Simulation summary

| compound | symmetry | functional | bulk elastic modulus [GPa] | observed |
|---|---|---|---|---|
| CoB₂PbO₆ | R3̄ | PET-OMat-S (machine-learned potential) | 118 | - |
| MoRh₈ | I4/mmm | GFN1-xTB (tight binding) | 174 | - |
| Sn₄SSeTe₂ | P4/mmm | SevenNet-l3i5 (machine-learned potential) | 43 | - |
| La₃Ir₇Pd₂ | R3̄m | PET-OMat-S (machine-learned potential) | 173 | - |
| gamma-cuprous bromide | - | DFT-PBEsol | 54 | bulk modulus = 36.6 GPa (powder, high-pressure neutron diffraction) |
| V₂WMn₂ | R3̄m | DFT-r2SCAN | 259 | - |
| Au₂AlGaO₄ | R3̄m | DFT-PBEsol | 183 | - |
| HfMo2Mn | F-43m | PET-OMat-S (machine-learned potential) | 192 | - |